{"compound": "CuAu-ordered Ga2SbAs", "space_group": "P-4m2", "system": "+3.38% shear strain between [110] and [001]", "method": "PET-MAD-S 1.6 (machine-learned potential)", "min. optical phonon freq. at Γ (imag. as negative) [cm^-1]": 71.96}
{"compound": "Al4PAs3", "space_group": "Pmm2", "method": "r2SCAN", "incompressibility [GPa]": 80}
{"compound": "NiPtGeSi", "space_group": "Pmn21", "method": "SevenNet-0 (machine-learned potential)", "arithmetic mean of the Voigt and Reuss shear moduli [GPa]": 26.73, "polycrystalline Young's modulus (Hill) [GPa]": 75.42, "Poisson's ratio νH in the Hill approximation": 0.410, "longitudinal wave speed cL in a polycrystal [km s⁻¹]": 4.169, "transverse acoustic velocity vT in polycrystalline form [km s⁻¹]": 1.624, "Debye temperature from elastic constants [K]": 224.7}
{"compound": "selenium", "space_group": "Pbam", "method": "LDA", "density of electronic states g(E) within roughly 0.2 eV on either side of the Fermi level [states/eV per atom]": 0.474, "average vF [10⁵ m/s]": 10.24}
{"compound": "ZIS", "space_group": "Aem2", "method": "PET-OMat-S (machine-learned potential)", "incompressibility [GPa]": 33}
{"compound": "ZrSnS2Se2", "space_group": "P3m1", "method": "PBE+D3(BJ)", "volume per atom [Å³/atom]": 23.9}
{"compound": "B2 ScRu", "system": "-3% uniaxial strain along [110]", "method": "SevenNet-l3i5 (machine-learned potential)", "min. optical phonon freq. at Γ (imag. as negative) [cm^-1]": 154.4}
{"compound": "Nb2WVO8", "space_group": "Cmm2", "system": "-1.5% biaxial strain in the (001) plane", "method": "r2SCAN", "density of electronic states g(E) within roughly 0.4 eV on either side of the Fermi level [states/eV per atom]": 0.266, "electron spin polarization in an energy window around EF [%]": 31.10, "maximum local spin moment [μ_B]": 1.998, "strain energy [meV/atom]": 7.211, "mean biaxial stress (tension positive) [GPa]": -6.543}
{"compound": "ZrTaCl6", "space_group": "Fm-3m", "method": "PBE", "Poisson's ratio νH in the Hill approximation": 0.304, "longitudinal wave speed cL in a polycrystal [km s⁻¹]": 5.221, "transverse acoustic velocity vT in polycrystalline form [km s⁻¹]": 2.771, "Debye temperature from elastic constants [K]": 298.5}
{"compound": "alpha-cristobalite silica", "space_group": "P41212", "system": "at 6 GPa", "method": "r2SCAN+rVV10", "volume per atom [Å³/atom]": 11.2, "measured": "SiO2 (P41212) at ambient pressure: volume = 14.27 Å³/atom (296 K, diffraction)"}
{"compound": "IrPt7Si8", "space_group": "Pm", "system": "-3% biaxial strain in the (100) plane", "method": "r2SCAN", "unit-cell edge length a [Å]": 5.732, "b [Å]": 6.981, "cell length c [Å]": 5.792, "crystallographic density Dx [g/cm³]": 12.77, "nearest-neighbor distance averaged over all atoms [Å]": 2.396, "distance from platinum to the closest atom in its first coordination shell [Å]": 2.397}
{"compound": "ScInN2", "space_group": "R-3m", "system": "+3.6% biaxial strain in the (0001) plane", "method": "PBEsol", "min. optical phonon freq. at Γ (imag. as negative) [cm^-1]": 117.8}
{"compound": "Cd2Zn2S3Se", "space_group": "P3m1", "system": "+3.6% uniaxial strain along [1-100], other dimensions held", "method": "PBE+D3(BJ)", "direction-averaged hole mass mh (harmonic mean) [m_0]": 0.393, "strain energy [meV/atom]": 7.940, "uniaxial normal stress (compression negative) [GPa]": 3.039}
{"compound": "Sr2HfZrO6", "space_group": "P21/c", "method": "r2SCAN", "remark": "doubtful", "direction-averaged hole mass mh (harmonic mean) [m_0]": 4.200}
{"compound": "HfTi2SiO8", "space_group": "Pmm2", "method": "PBEsol", "min. optical phonon freq. at Γ (imag. as negative) [cm^-1]": -46.54, "direction-averaged optical dielectric constant": 5.197, "n∞ (orientational average)": 2.280}
{"compound": "Mn3Ni3AsP2", "space_group": "P-6", "method": "PBEsol", "remark": "not the ground state; doubtful: it includes the strain energy of another functional's geometry", "enthalpy of formation [eV per atom]": -0.50}